Computed values

Q: What does PBEsol give for tetragonal Hg₃MgSe₄ (space group I4̄2m) (remark: without LO-TO splitting)?
A: The top zone-centre optical mode is 271 cm⁻¹.

Q: What does PBEsol give for tetragonal ZnPbMg₂Se₄ (space group I4̄2m) (fixed Mg₂HgZnSe₄ cell) (remark: without LO-TO splitting)?
A: The top zone-centre optical mode is 304 cm⁻¹.

Task: estimate the r2SCAN result for monoclinic YLaO₄ (space group Cm) (remark: without LO-TO splitting).
Answer: top zone-centre optical mode 853 cm⁻¹

Task: estimate the PET-OMAD-S (machine-learned potential) result for tetragonal HfCu₄Te₄ (space group I4̄2m) (remark: without LO-TO splitting).
Answer: top zone-centre optical mode 215 cm⁻¹

Task: estimate the r2SCAN result for rhombohedral TlCdAs₃O₆ (space group R3) (remark: without LO-TO splitting).
Answer: top zone-centre optical mode 813 cm⁻¹

Q: What does HISS+SOC give for tetragonal niobium digermanide (space group I4/mmm) (fixed VGe₂ cell) (remark: without LO-TO splitting)?
A: The top zone-centre optical mode is 274 cm⁻¹.

Task: estimate the PBEsol result for monoclinic RuCo₂VTa₂ (space group C2/m) (remark: without LO-TO splitting).
Answer: top zone-centre optical mode 343 cm⁻¹

Q: What does r2SCAN give for K2Li4BiSb (space group Pmm2) (-2.25% uniaxial strain along [001], other dimensions held) (remark: without LO-TO splitting)?
A: The top zone-centre optical mode is 395 cm⁻¹.

Task: estimate the vdW-DF2 result for RbAgC2 (space group P4/mmm) (remark: without LO-TO splitting).
Answer: top zone-centre optical mode 1960 cm⁻¹
When RbAgC2 (P4/mmm) is measured, the highest zone-centre phonon is 1961 cm⁻¹ (powder, Raman).

Q: What does PET-OMat-S (machine-learned potential) give for orthorhombic CuNiRuTa (space group Pmmm) (-0.8% (001) biaxial strain) (remark: without LO-TO splitting)?
A: The top zone-centre optical mode is 253 cm⁻¹.

Q: What does r2SCAN+D3(BJ)-ATM give for trigonal Ta₂SrBa₃S₉ (space group P3̄m1) (remark: without LO-TO splitting)?
A: The top zone-centre optical mode is 462 cm⁻¹.

Task: estimate the PET-OMat-S (machine-learned potential) result for tetragonal AuIrHf₄ (space group P4/mmm) (+2% [001] uniaxial strain) (remark: without LO-TO splitting).
Answer: top zone-centre optical mode 167 cm⁻¹

Task: estimate the PBEsol result for Al3Ni2 (space group Immm) (+2% biaxial strain in the (100) plane) (remark: without LO-TO splitting).
Answer: top zone-centre optical mode 338 cm⁻¹

Task: estimate the PBEsol result for tetragonal Al₂PtNi (space group P4/mmm) (+1.6% [001] uniaxial strain) (remark: without LO-TO splitting).
Answer: top zone-centre optical mode 345 cm⁻¹

Q: What does r2SCAN give for Ta7Pt (space group I4/mmm) (-1.5% uniaxial strain along [100], other dimensions held) (remark: without LO-TO splitting)?
A: The top zone-centre optical mode is 196 cm⁻¹.

Task: estimate the vdW-DF-cx result for SrLaAg2Ge2 (space group P-3m1) (remark: doubtful: it relaxed to a cell whose proportions differ from the given one's by over 8%; without LO-TO splitting).
Answer: top zone-centre optical mode 180 cm⁻¹

Task: estimate the r2SCAN+D3(BJ) result for trigonal ZrHfSe₂Te₂ (space group P3̄m1) (under biaxial strain of +1% in the (0001) plane, other dimensions fixed) (remark: without LO-TO splitting).
Answer: top zone-centre optical mode 230 cm⁻¹

Q: What does PET-OMat-S (machine-learned potential) give for cubic MnZrF6 (space group Fm-3m) (-0.5% biaxial strain in the (001) plane) (remark: without LO-TO splitting)?
A: The top zone-centre optical mode is 627 cm⁻¹.

Task: estimate the GFN1-xTB (tight binding) result for rhombohedral Ge₃Si₅ (space group R3m) (remark: without LO-TO splitting).
Answer: top zone-centre optical mode 441 cm⁻¹

Q: What does MACE-MPA-0 (machine-learned potential) give for WNi3 (space group Pm-3m) (remark: without LO-TO splitting)?
A: The top zone-centre optical mode is 214 cm⁻¹.

Task: estimate the PBEsol result for AgCuZnSiSe4 (space group I-4) (remark: without LO-TO splitting).
Answer: top zone-centre optical mode 392 cm⁻¹

Task: estimate the PET-MAD-S 1.6+D3(BJ) (machine-learned potential) result for monoclinic PtHfS₂Se₂ (space group Cm) (remark: without LO-TO splitting).
Answer: top zone-centre optical mode 348 cm⁻¹

Task: estimate the MACE-MPA-0 (machine-learned potential) result for trigonal RuBaAsO₆ (space group P312) (remark: not the ground state; without LO-TO splitting).
Answer: top zone-centre optical mode 646 cm⁻¹

Task: estimate the PET-OMat-S (machine-learned potential) result for NiNbAl2 (space group P4/mmm) (remark: without LO-TO splitting).
Answer: top zone-centre optical mode 374 cm⁻¹

Q: What does r2SCAN+rVV10 give for trigonal palladium diselenide (space group P3̄m1) (fixed PdTe₂ cell) (remark: without LO-TO splitting)?
A: The top zone-centre optical mode is 203 cm⁻¹.
Experimentally, unstrained PdSe2 (orthorhombic puckered pentagonal layered, Pbca) has a highest zone-centre phonon of 271.5 cm⁻¹ (300 K, Raman).

Q: What does r2SCAN give for orthorhombic NbTaHf₂Ge₂ (space group Immm) (shear strain of +3% between the [001] and [010] directions) (remark: without LO-TO splitting)?
A: The top zone-centre optical mode is 281 cm⁻¹.

Q: What does r2SCAN give for trigonal Cd₃Ni₂ (space group P3̄m1) (fixed Pd₂Cd₃ cell) (remark: without LO-TO splitting)?
A: The top zone-centre optical mode is 160 cm⁻¹.

Task: estimate the optPBE-vdW result for MgCu2GeTe4 (space group I-42m) (remark: without LO-TO splitting).
Answer: top zone-centre optical mode 253 cm⁻¹

Q: What does PBEsol give for tetragonal CdPd₆Hf (space group P4/mmm) (remark: without LO-TO splitting)?
A: The top zone-centre optical mode is 203 cm⁻¹.

Q: What does r2SCAN give for orthorhombic IrRuY (space group Imma) (-1.5% (001) biaxial strain) (remark: without LO-TO splitting)?
A: The top zone-centre optical mode is 243 cm⁻¹.

Task: estimate the PBEsol result for rocksalt tantalum carbide (space group Fm3̄m) (uniaxially strained by +3% along [111], zero transverse strain) (remark: without LO-TO splitting).
Answer: top zone-centre optical mode 530 cm⁻¹

Task: estimate the rev-vdW-DF2 result for cubic tin tetrachloride (space group P4̄3m) (remark: without LO-TO splitting).
Answer: top zone-centre optical mode 360 cm⁻¹